Within r²SCAN, Cs6PtGa4S10 (110) [P-1] is found to have a surface energy per unit area of 0.2 J m⁻².
Within r2SCAN+U, CrTi16V7O40 [P1] (remark: the magnetic order is undecided) is found to have a total magnetic moment per atom of 0.1 Bohr magnetons per atom.
Within HSE06, RbVN2 [Pbca] is found to have a theoretical min. direct gap of 1.51 eV.
RbBiSe2 [P6_3/mmc] was studied in HSE06, where its theoretical bandgap energy equals 1.7 eV.
A neutral Ag vacancy in Na2AgAs [Cmcm] was studied in r2SCAN+rVV10, where its net magnetic moment of the vacancy supercell relative to the pristine supercell equals 0.97 μ_B.
Within r²SCAN, MgGa2GeN4 [P-42m] is found to have a donor level depth EC − ED (hydrogenic model) of 32.6 meV, an orbit radius of a donor electron in the hydrogenic model of 23.4 angstrom and an ε_static (point-charge screening) of 9.4.
Within HSE06, alpha-Fe2O3 [R-3c] is found to have a total magnetic moment per atom of 0.0 Bohr magnetons per atom. Experimentally, it has a saturation moment per atom of 0.002 μB (α (hematite), in a saturating field, along perpendicular to [111], weak ferromagnetic moment of canted antiferromagnet).
MoSe2 [P-6m2] was studied in r2SCAN+rVV10, where its formation enthalpy equals -0.7 eV per atom. In the lab, MoSe2 (P63/mmc) shows a formation enthalpy of -234.4 kJ/mol (298 K, fluorine combustion calorimetry).
Within r²SCAN, a neutral O vacancy in Ba9V4Sb2O24 [P-3m1] (under oxygen-rich conditions) is found to have a formation energy E_f of 2.0 eV.
Within r²SCAN, rubidium disilicate (Rb2Si2O5) [Ibam] is found to have a total magnetic moment per atom of 0.0 Bohr magnetons per atom.
Ga7Al8SbAs16 [R3m] was studied in r2SCANh, where its formation enthalpy equals -0.5 eV per atom.
Within r2SCAN+U, Sr7Cu16SnO24 [Pmm2] is found to have a modulus of rigidity (G) of 45 GPa and a Young's modulus (Y) of 118 GPa.
Chevrel-phase Mo3Se4 (3-1-21) was studied in r²SCAN, where its surface energy per unit area equals 0.4 J m⁻².
Within r²SCAN, ScAg5 [P-62m] is found to have a bulk modulus K of 99 GPa.
Interstitial H in NaGeB3 [R-3m] was studied in the study of a defect (r2SCAN+rVV10, against HSE06's band edges), where its E_form (mid-gap Fermi level, growth conditions favoring the defect) equals 2.44 eV.
Sc4Ta3C7 [P2/m] (no spin) was studied in r²SCAN, where its theoretical bandgap energy equals 0.0 eV.
Within r2SCAN+rVV10, against HSE06's band edges, Sb on the Te site in ordered CsIn0.5Al0.5Te2 [C2] is found to have a defect donor level below the conduction band edge of 1.89 eV, an acceptor CTL w.r.t. VBM of 1.21 eV, a trap depth of the deepest defect level, relative to the nearest band edge of 1.21 eV, an acceptor-related emission peak energy of 0.91 eV and a classical capture barrier of 0.59 eV.
Within r²SCAN, pyrochlore calcium pyroantimonate is found to have a bulk modulus K of 164 GPa. Experimentally, Ca2Sb2O7 (Imma) has a bulk modulus of 154.6 GPa (295 K, high-pressure X-ray diffraction to 9.23 GPa).
Within r²SCAN, ScSbO3 [R-3] is found to have a formation enthalpy of -2.6 eV per atom.
Within r2SCAN+rVV10, KNbO2 [P-6m2] is found to have a formation enthalpy of -2.4 eV per atom.
The (101) surface of AgBi3 [Imm2] was studied in r2SCAN+rVV10 (remark: perhaps lowered by a distortion), where its surface energy per unit area equals 0.5 J m⁻².
LiAgZn4Al2O8 [P2_1/c] was studied in the study of doping limits (r2SCAN, against HSE06's band edges), where its n-type Fermi-level pinning position below the conduction band edge equals 1.07 eV, its p-type doping limit relative to the valence band maximum equals 1.00 eV and its minimum of the electron and hole doping limits equals 1.00 eV.
Within r²SCAN, Nb6AsSeS6 [P-6] is found to have a total magnetic moment per atom of 0.0 Bohr magnetons per atom.
A neutral O vacancy in Ba2RuTaO6 [Fm-3m] was studied in r²SCAN, where its net magnetic moment of the vacancy supercell relative to the pristine supercell equals 0.00 μ_B.
HfGe (100) [Fm-3m] was studied in r²SCAN, where its surface energy per unit area equals 1.0 J m⁻².
Within optB86b-vdW, GaSCl [P-3m1] is found to have a theoretical bandgap energy of 2.3 eV.
Within HSEsol, Cu16Hg8ThSi7Te32 [P-42m] is found to have a ρ_calc of 6.66 g/cm³ and an E_compound − E_competing phases of 35 meV per atom.
Ag4Cd2Al3 [R3m] was studied in PBEsol, where its total magnetic moment per atom equals 0.0 Bohr magnetons per atom.
YSc2Ge6SbTe12 (112) [C2/m] was studied in r2SCAN+rVV10 (remark: perhaps lowered by a distortion), where its surface energy per unit area equals 0.5 J m⁻².
Within r²SCAN, Zr3Ru2OsB3 (10-1) [P2/m] is found to have a surface energy per unit area of 3.1 J m⁻².
Within r²SCAN, Ca4AlSi3 [Imm2] is found to have an average energy of a set of vacancies of 1.56 eV.
Within r2SCAN+U, NiZr(BO3)2 [R-3] is found to have an atomic volume of 10 A^3/atom.